Computed values

1. MgSc2Se4 [I41/amd]: LAK calculated widest gap in the density of states around EF 1.735 eV, calculated highest occupied to lowest unoccupied eigenvalue gap 1.735 eV; vs measured: MgSc2Se4 (Fd-3m): optical gap = 2.3 eV (a weak edge, below a stronger one near 2.8 eV, at 295 K, from a Tauc plot of absorption, on a powder)
2. α-SnO: vdW-DF-cx (remark: doubtful: so small a gap may close between the k-points) calculated VBM–CBM gap 0.02 eV; vs measured: band gap = 0.7 eV
3. ordered W0.5Mo0.5SiC2 [P3m1], Ga_Si center (site 1 of 2), on 1 of 8 sublattice sites: r²SCAN electronic DOS in a window of about ±0.4 eV centered on the Fermi energy 0.385 states/eV per atom
4. GeSb2SeTe3, neutral Te_Se center in a sheet, 28-atom supercell: LDA vertical height h between the lowest and highest atoms 10.82 Å, average outward displacement of the defect's nearest neighbors 0.090 Å, maximum atomic displacement in the host lattice 0.169 Å
5. ordered MgGeAs1.5P0.5 [C2]: PBE ΔEf -0.29 eV/atom
6. TaSiC2 [P63mc], N_C center (3-fold site), 25% N-doped: PBE lattice parameter a 3.216 Å, cell parameter along the c axis 10.86 Å, avg. dopant–NN distance (3 neighbors) 1.868 Å, relative change in volume per atom -2.457 %
7. BN [P-6m2], 2D form, layer count 2: HSE06 calculated VBM–CBM gap 5.71 eV; vs measured: BN (P-6m2): optical gap = 6.15 eV (nanostructure, 1 layer, 4 K, deep-UV reflectance contrast)
8. In2PSb [R3m]: PET-OMAD-S (machine-learned potential) mean atomic volume 29.8 Å^3/atom
9. silver fluoride Ag2F [P-3m1], (10-10)-oriented surface, slab thickness = 10.0 Å: PBE electron work function 4.85 eV
10. mercury zinc sulfide HgZn2S3 [P3m1]: r²SCAN calculated widest gap in the density of states around EF 0.750 eV, calculated highest occupied to lowest unoccupied eigenvalue gap 0.750 eV
11. (001) tetragonal WSi2 surface, slab thickness = 15.7 Å: LDA electron work function 4.68 eV; vs measured: WSi2 (I4/mmm): work function = 4.62 eV
12. beta-Ge3N4 [P63/m]: PBEsol ΔEf -0.16 eV/atom; vs measured: Ge3N4 (phase not stated): formation enthalpy = -15.1 kcal/mol (298 K)
13. (110) zincblende CdO surface, slab thickness = 5.4 Å: PBEsol ionization energy 5.57 eV
14. Sr3ZrTiRuO9 [P3m1], La_Sr center (site 2 of 3), 16.7% La-doped: revPBE electronic DOS in a window of about ±0.4 eV centered on the Fermi energy 0.212 states/eV per atom, spin polarization near the Fermi level -68.71 %, total magnetization of the cell 2.984 Bohr magnetons, max. atomic spin moment ms 1.081 Bohr magnetons
15. Na6I5Cl [C2/m]: PBEsol directionally averaged hole effective mass (harmonic mean) 0.832 m_e, mixing enthalpy with respect to Fm-3m NaCl and Fm-3m NaI 16.00 meV atom⁻¹
16. ruthenium tungsten oxide RuWO5 [Pmma], Ta_W center, on 1 of 4 sublattice sites: r²SCAN+rVV10 electronic DOS in a window of about ±0.4 eV centered on the Fermi energy 0.185 states/eV per atom